Simulation summary

| compound | space group | case | theory | remark | result | experimental value |
|---|---|---|---|---|---|---|
| ordered In0.5Al0.5P | P-4m2 | +3% (100) biaxial strain | PET-MAD-S 1.6 (machine-learned potential) | - | energy difference ΔE with respect to the unstrained lattice 18.21 meV per atom; ⟨σ∥⟩ (tension positive) 4.153 GPa | - |
| TaPd6In | P4/mmm | - | DFT-r2SCAN | - | electrical resistivity at 300 K 14.8 uOhm cm | - |
| IrSbP | P21/c | - | DFT-r2SCAN | doubtful | direction-averaged optical dielectric constant 17.46; long-wavelength refractive index n∞ averaged over polarisation directions 4.178 | - |
| Ca6AgAuAl4 | I4/mmm | - | DFT-PBEsol | - | near-Fermi-level density of states (DOS, window half-width ≈ 0.4 eV) 0.542 states/eV per atom | - |
| CsRbLa2O4 | P-6m2 | - | DFT-PBEsol | - | cell volume per atom 19.9 Å^3/atom | - |
| Na2LiNbS4 | P-42m | - | PET-OMat-S (machine-learned potential) | - | lowest zone-center optical phonon frequency (negative if imaginary) 43.48 1/cm | - |
| Rh2CuAl5 | Pm | - | DFT-PBEsol | - | lowest zone-center optical phonon frequency (negative if imaginary) 92.05 1/cm; EPC constant λ 0.251; electron mean free path λ (300 K) 11.75 nm | - |
| K3Nb2BiO9 | P-3m1 | - | DFT-r2SCAN | - | effective mass of electrons 0.36 mₑ | - |
| SrCa3S4 | P4/mmm | +1.5% uniaxial strain along [110], other dimensions held | vdW-DF2 | - | lowest zone-center optical phonon frequency (negative if imaginary) 71.61 1/cm | - |
| Sc2SeTe | P63/mmc | - | DFT-PBEsol | - | cell volume per atom 22.2 Å^3/atom | - |
| barium zincate (BaZnO2) | Cmcm | - | DFT-r2SCAN | - | direction-averaged optical dielectric constant 4.126; long-wavelength refractive index n∞ averaged over polarisation directions 2.031 | - |
| In4Al4P3As5 | Cm | - | MACE-MPA-0 (machine-learned potential) | - | Voigt–Reuss–Hill shear modulus 29.87 GPa; Young's modulus (Voigt–Reuss–Hill average) 78.52 GPa; Poisson's ratio (Hill) 0.314; Vickers hardness (empirical model) 4.511 GPa; vL (polycrystal) 5.076 km s⁻¹; transverse elastic wave velocity in the polycrystal 2.642 km s⁻¹ | - |
| La4Ti3O12 | R-3 | +2.4% equibiaxial strain in (11-20), other strain components zero | AM05+U | - | calculated lowest direct band-gap energy E_dir 3.270 eV | unstrained La4Ti3O12 (R-3): band gap = 3.95 eV (powder, diffuse reflectance onset) |
| Cl | Cmce | at 4 GPa | HSE06+D3 | without LO-TO splitting | highest optical phonon frequency at Γ 550 1/cm | Cl (Cmce) at ambient pressure: highest zone-centre phonon = 539 cm⁻¹ (Raman spectroscopy) |
| NbPdGe | P63/mmc | - | rSCAN | - | cell volume per atom 15.8 Å^3/atom | - |
| AgTlTe | Pnma | -0.8% biaxial strain in the (001) plane | PET-OMat-S (machine-learned potential) | - | cell volume per atom 28.8 Å^3/atom | unstrained AgTlTe (Pnma): volume = 27.63 Å³/atom (diffraction) |